DFT results

With DFT-r2SCAN, we obtain for CoCN<sub>2</sub> (space group P6<sub>3</sub>/mmc) a G-modulus of 39 GPa and a Young's modulus E of 106 GPa. Calculations on Na<sub>2</sub>BrCl (space group P4/mmm) with DFT-r2SCAN yield a G-modulus of 15 GPa and a Young's modulus E of 37 GPa. With DFT-r2SCAN, we obtain for Mn<sub>5</sub>Co (space group Cmmm) a G-modulus of 63 GPa and a Young's modulus E of 155 GPa. With r2SCAN+rVV10, we obtain for AsO<sub>2</sub> (space group Pnma) a G-modulus of 23 GPa and a Young's modulus E of 59 GPa. Calculations on Al<sub>2</sub>BiSb (space group I-42d) with DFT-r2SCAN yield a G-modulus of 29 GPa and a Young's modulus E of 74 GPa. With DFT-r2SCAN, we obtain for SrRh<sub>3</sub>Ga<sub>2</sub> (space group P6/mmm) a G-modulus of 66 GPa and a Young's modulus E of 170 GPa. Calculations on K<sub>3</sub>BiO<sub>3</sub> (space group I-43m) with DFT-r2SCAN yield a G-modulus of 16 GPa and a Young's modulus E of 40 GPa. With DFT-r2SCAN, we obtain for MgP4 (space group P21/c) a G-modulus of 42 GPa and a Young's modulus E of 103 GPa. Calculations on Hg3Cd8WTe12 (space group P1) with r2SCAN+rVV10 yield a G-modulus of 12 GPa and a Young's modulus E of 32 GPa. Calculations on HfNbSn (space group I4/mmm) with DFT-r2SCAN yield a G-modulus of 40 GPa and a Young's modulus E of 109 GPa. With DFT-PBEsol, we obtain for CoGaGe2 (space group Cmcm) a G-modulus of 51 GPa and a Young's modulus E of 134 GPa. Calculations on Zr2PS2 (space group R-3m) with r2SCAN+rVV10 yield a G-modulus of 32 GPa and a Young's modulus E of 79 GPa. With r2SCAN+rVV10, we obtain for Sc<sub>3</sub>SbSe<sub>2</sub> (space group P-3m1) a G-modulus of 47 GPa and a Young's modulus E of 118 GPa. Calculations on La<sub>3</sub>Pd<sub>4</sub>Zn<sub>4</sub> (space group Immm) with DFT-PBEsol yield a G-modulus of 22 GPa and a Young's modulus E of 60 GPa. Calculations on CrGa<sub>31</sub>Sb<sub>24</sub>As<sub>8</sub> (space group Cm) with r2SCAN+rVV10 yield a G-modulus of 32 GPa and a Young's modulus E of 82 GPa. Calculations on K<sub>3</sub>BiO<sub>4</sub> (space group P-1) with DFT-r2SCAN yield a G-modulus of 18 GPa and a Young's modulus E of 47 GPa. With DFT-PBEsol, we obtain for LaPdIn<sub>5</sub> (space group P4/mmm) a G-modulus of 34 GPa and a Young's modulus E of 88 GPa. Calculations on SrAl<sub>2</sub>O<sub>4</sub> (space group P2<sub>1</sub>/c) with DFT-r2SCAN yield a G-modulus of 47 GPa and a Young's modulus E of 121 GPa. Calculations on L12 Ni<sub>3</sub>Al with DFT-r2SCAN yield a G-modulus of 102 GPa and a Young's modulus E of 261 GPa. Experimentally, Ni3Al (Pm-3m) has a shear modulus of 77.8 GPa (L1_2) and a Young's modulus of 203.1 GPa (cubic L12, ceramic, 300 K). With DFT-r2SCAN, we obtain for TlCu<sub>2</sub>O<sub>2</sub> (space group Imma) a G-modulus of 12 GPa and a Young's modulus E of 33 GPa. Calculations on ZnC<sub>6</sub>O<sub>8</sub>N<sub>2</sub>·2H<sub>2</sub>O (space group C2/c) with r2SCAN+rVV10 yield a G-modulus of 15 GPa and a Young's modulus E of 38 GPa. With r2SCAN+rVV10, we obtain for Sc4Mg3 (space group I4/mmm) a G-modulus of 27 GPa and a Young's modulus E of 70 GPa. With DFT-r2SCAN, we obtain for ThMg<sub>15</sub> (space group P-6m2) a G-modulus of 16 GPa and a Young's modulus E of 42 GPa. With r2SCAN+U+rVV10, we obtain for Cs<sub>2</sub>NiO<sub>2</sub> (space group I4/mmm) a G-modulus of 11 GPa and a Young's modulus E of 28 GPa. Calculations on Mg<sub>2</sub>Ge<sub>3</sub>O<sub>8</sub> (space group C2/m) with DFT-r2SCAN yield a G-modulus of 65 GPa and a Young's modulus E of 171 GPa. Calculations on CaLa<sub>2</sub>Bi<sub>2</sub> (space group P4/mbm) with DFT-r2SCAN yield a G-modulus of 31 GPa and a Young's modulus E of 77 GPa. Calculations on CoGa<sub>2</sub> (space group Fddd) with DFT-r2SCAN yield a G-modulus of 49 GPa and a Young's modulus E of 129 GPa. Calculations on Zr5N3 (space group C2/c) with DFT-r2SCAN yield a G-modulus of 112 GPa and a Young's modulus E of 280 GPa. With DFT-r2SCAN, we obtain for Pt<sub>15</sub>AlSn<sub>4</sub> (space group P4/mmm) a G-modulus of 73 GPa and a Young's modulus E of 198 GPa. With DFT-r2SCAN, we obtain for ZrAuAl<sub>2</sub> (space group P4/mmm) a G-modulus of 69 GPa and a Young's modulus E of 174 GPa. With r2SCAN+rVV10, we obtain for beta-GaO(OH) (space group Pmn21) a G-modulus of 106 GPa and a Young's modulus E of 260 GPa. With DFT-r2SCAN, we obtain for AcTe<sub>2</sub>S (space group Cmcm) a G-modulus of 21 GPa and a Young's modulus E of 53 GPa.